Simulation summary

formula & space group & case & measured & method & remark & result \\
\hline
Ti6PtPd & Pm-3 & - & - & r2SCAN+SOC & - & energy of formation -0.53 eV per atom \\
wurtzite gallium(III) nitride & P6$_{3}$mc, hexagonal & +2.25% shear, axes [11-20] and [1-100] & unstrained GaN (P63mc): highest zone-centre phonon = 692 cm⁻¹ (300 K, inelastic x-ray scattering) & DFT (r2SCAN) & without LO-TO splitting & top optical phonon 697 cm⁻¹ \\
RhNi$_{3}$Zn$_{4}$ & P4/mmm, tetragonal & - & - & DFT (r2SCAN) & - & volume 12.0 Å³ per atom \\
aluminium monotelluride (AlTe) & R-3m, rhombohedral & - & - & PET-OMat-S (machine-learned potential) & doubtful: it includes the strain energy of another functional's geometry & energy relative to the R3m structure -1.37 meV/atom \\
Hg$_{2}$SnGeAs$_{4}$ & I-4, tetragonal & - & - & B1WC & - & volume 26.2 Å³ per atom \\
β-mercuric sulfide & - & under uniaxial strain of -1% in the [001] direction & - & DFT-PBEsol & - & energy relative to the unstrained cell 0.157 meV/atom; uniaxial stress, positive in tension -0.205 GPa \\
LaSc$_{3}$O$_{6}$ & R3, rhombohedral & - & - & DFT (r2SCAN) & - & theoretical band gap 4.83 eV \\
SrLaAsS & R3m, rhombohedral & +5.4% shear, axes [11-20] and [0001] & - & DFT-PBEsol & - & energy relative to the unstrained cell 11.24 meV/atom; shear stress 2.392 GPa \\